DFT results

BaPb2As2O8 (No. 1), -2% biaxial strain in the (010) plane by PBE0@PBE => calculated smallest direct gap 5.864 eV
Sn2S3Se (No. 26), +2% uniaxial strain along [010], other dimensions held by HSE06@PBE => calculated smallest direct gap 1.599 eV
SiGe (No. 8) by HSE06 => calculated smallest direct gap 1.648 eV
LaPbAlSnO6 (No. 216) by HSE03 => calculated smallest direct gap 4.787 eV
CdZn2O3 (Cm) by PW91 => calculated smallest direct gap 0.230 eV
Na3LiZn2S4 (No. 44), +2.4% uniaxial strain along [100] by HSE06@PBE => calculated smallest direct gap 2.554 eV
KBiTe2 (R-3m), on the lattice of TlBiTe2 by HSE06@PBE => calculated smallest direct gap 1.818 eV
TiSiC2 (P63mc) by HSE06 => calculated smallest direct gap 2.032 eV
Cd3ZnS4 (No. 65) by HSE06@PBE => calculated smallest direct gap 1.129 eV
Sb2GeO5 (No. 36), +0.75% shear strain between [100] and [001] by PBE => calculated smallest direct gap 2.327 eV
cubic BaTiO3 (No. 221) by PBEsol => calculated smallest direct gap 1.886 eV; vs measured: band gap = 3.41 eV (thermal gap from high-temperature equilibrium conductivity (above 600 C), conductivity minimum vs PO2)
GeSi7C8 (R3m), +1.6% biaxial strain in the (0001) plane by HSE06 => calculated smallest direct gap 3.745 eV
HfZrO4 (No. 4) by r²SCAN => calculated smallest direct gap 4.734 eV
MgAl2O4 spinel (Fd-3m), -1.5% biaxial strain in the (001) plane by PBEsol+D3 => calculated smallest direct gap 5.317 eV
Mg3Cd2O5 (Immm) by PBE0+D3(BJ) => calculated smallest direct gap 4.164 eV
Sr2ZrTiO6 (No. 123) by HSE06 => calculated smallest direct gap 3.638 eV
YOBr, free-standing 2D crystal by rev-vdW-DF2 => calculated smallest direct gap 4.600 eV
ScCu2AlO4 (No. 164) by LDA (remark: doubtful) => calculated smallest direct gap 2.111 eV
Cd4HfSnO8 (No. 10), +1% biaxial strain in the (010) plane, other dimensions held by PBEsol => calculated smallest direct gap 0.632 eV
Cu2GaInO4 (P-3m1) by PBE+U => calculated smallest direct gap 1.766 eV
B5N2As3 (Imm2) by LDA (remark: doubtful: the gap is so narrow that the bands may be crossed or inverted) => calculated smallest direct gap 0.127 eV
α-BeO, +2% uniaxial strain along [11-20] by GW (G0W0 from PBE) => calculated smallest direct gap 10.20 eV; vs measured: unstrained BeO (wurtzite, P63mc): band gap = 10.6 eV
ZnCdHfGeO6 (No. 146), +2.25% biaxial strain in the (0001) plane by PBEsol => calculated smallest direct gap 2.057 eV
CaTiO3 (No. 38) by GLLB-SC => calculated smallest direct gap 4.895 eV; vs measured: CaTiO3 (orthorhombic perovskite, Pnma): smallest direct gap = 3.5 eV (Gamma-Gamma, approximate)